First-principles data

orthorhombic Ga2Ru in Fddd
functional: PBE0
cell parameter a: 4.721 angstrom
b-axis lattice constant: 8.162 angstrom
c lattice constant: 8.674 angstrom
lab value: a = 8.19, c = 8.712 Å (orthorhombic TiSi2 type, ceramic, powder XRD, on the paper's own axes)

monoclinic Rb4GeP4S12 in C2/c
functional: r²SCAN+D3
cell parameter a: 12.192 angstrom
b-axis lattice constant: 8.001 angstrom
c lattice constant: 23.540 angstrom
unit-cell angle β: 100.24 deg

KZn4(BO3)3 in P2/c
functional: optB86b-vdW
cell parameter a: 6.870 angstrom
b-axis lattice constant: 5.020 angstrom
c lattice constant: 12.465 angstrom
unit-cell angle β: 91.97 deg

monoclinic Mo2FeBi3O12
functional: r²SCAN+U
cell parameter a: 16.950 angstrom
b-axis lattice constant: 11.656 angstrom
c lattice constant: 5.283 angstrom
unit-cell angle β: 107.41 deg

orthorhombic Fe2Ca2O5 in Pnma
functional: DFT-LDA
cell parameter a: 5.155 angstrom
b-axis lattice constant: 14.615 angstrom
c lattice constant: 5.342 angstrom
lab value: a = 5.39, b = 14.68, c = 5.64 Å (diffraction, on the paper's own axes)

chalcopyrite AgAlS2 in I-42d
functional: rev-vdW-DF2
cell parameter a: 5.717 angstrom
c lattice constant: 10.396 angstrom
lab value: a = 5.707, c = 10.28 Å (chalcopyrite, 298 K)

monoclinic TlGaSe2 in C2/c
functional: HSEsol
cell parameter a: 10.765 angstrom
b-axis lattice constant: 10.694 angstrom
c lattice constant: 15.615 angstrom
unit-cell angle β: 99.93 deg
lab value: a = 10.772, b = 10.771, c = 15.636 Å (monoclinic layered, literature crystal structure, on the paper's own axes)

FeCr2O4 in Fd-3m
functional: DFT-LDA
cell parameter a: 8.141 angstrom
lab value: a = 8.378 Å (spinel, 298 K)

Ni3B in Pnma
functional: vdW-DF2
cell parameter a: 5.258 angstrom
b-axis lattice constant: 6.816 angstrom
c lattice constant: 4.530 angstrom
lab value: a = 5.227, b = 6.613, c = 4.39 Å (powder XRD, on the paper's own axes)

spinel MnFe2O4 in Fd-3m
functional: BEEF-vdW
cell parameter a: 8.531 angstrom
lab value: a = 8.499 Å (jacobsite, spinel, 298 K, X-ray diffraction)

VCo3 in P63/mmc
functional: BLYP
cell parameter a: 5.041 angstrom
c lattice constant: 12.281 angstrom
lab value: a = 5.032, c = 12.27 Å (diffraction)

Tl6SI4 in P4/mnc
functional: PBE0
cell parameter a: 9.460 angstrom
c lattice constant: 9.942 angstrom
lab value: a = 9.176, c = 9.588 Å (293 K, diffraction)

pseudowollastonite-type SrSiO3
functional: HSE06 hybrid DFT
cell parameter a: 12.379 angstrom
c lattice constant: 10.896 angstrom
unit-cell angle β: 111.66 deg
lab value: a = 12.305, b = 7.129, c = 10.861 Å (single crystal, single-crystal diffraction, on the paper's own axes)

Fe2GeO4 in Fd-3m
functional: r²SCAN+rVV10
cell parameter a: 8.358 angstrom
lab value: a = 8.411 Å (spinel)

CdSiO3 in P21/c
functional: r²SCAN+D3
cell parameter a: 6.950 angstrom
b-axis lattice constant: 7.262 angstrom
c lattice constant: 15.018 angstrom
unit-cell angle β: 94.69 deg
lab value: a = 6.946, b = 7.256, c = 15.07 Å (on the paper's own axes)

orthorhombic FeDyO3
functional: r²SCAN0
cell parameter a: 5.559 angstrom
b-axis lattice constant: 7.571 angstrom
c lattice constant: 5.250 angstrom
lab value: a = 5.596, b = 7.629, c = 5.301 Å (293 K, diffraction, on the paper's own axes)